Computed values

Formula & Space group & Theory & Remark & Result & experimental value \\
\hline
dolomite CaMg(CO₃)₂ & - & B3LYP & - & average volume per atom 10.9 Å³/atom & volume 10.69 Å³/atom (diffraction) \\
rock-salt EuS & - & PET-OMATPES (a learned potential that was trained on r²SCAN), at its own relaxed structure and not DFT's & - & formation energy per atom -2.48 eV per atom & formation enthalpy -443.5 kJ/mol \\
rhombohedral B4C & R-3m & PBE0 & of the electrons alone, at long wavelengths & optical index n 2.68; optical anisotropy Δn 0.252 & refractive index 3.19 (at 18500 nm) \\
α-BiNbO₄ & - & PBE+D3 & - & high-frequency dielectric constant 6.10 & - \\
BaCu2GeS4 & P3121 & r²SCANh & - & formation energy per atom -1.01 eV per atom & - \\
YbCd₆ & I23, no. 197 & r²SCAN & - & formation energy per atom -0.23 eV per atom & - \\
perovskite NaOsO₃ & - & r²SCAN0 & - & computed lowest direct bandgap 2.96 eV & band gap 0.1 eV (extrapolated to 0 K, by optical conductivity) \\
Rh₂S₃ & Pbcn, no. 60 & PBEsol & - & lattice parameter along the a axis 8.416 Å; unit-cell edge length b 5.961 Å; c-axis lattice parameter 6.096 Å & a = 8.462, b = 5.985, c = 6.138 Å (diffraction, on the paper's own axes) \\
rock-salt NaF & - & HSEsol & - & average volume per atom 12.0 Å³/atom & volume 12.44 Å³/atom (303 K, diffraction) \\
sillenite Bi₁₂GeO₂₀ & - & MS2 & - & formation energy per atom -1.27 eV per atom & - \\
rock-salt HfN & Fm-3m, no. 225 & r²SCAN & - & formation energy per atom -1.88 eV per atom & formation enthalpy -88.2 kcal/mol (B1, 298 K) \\
marcasite-type OsP2 & Pnnm & HSE06 & - & computed lowest direct bandgap 1.84 eV & - \\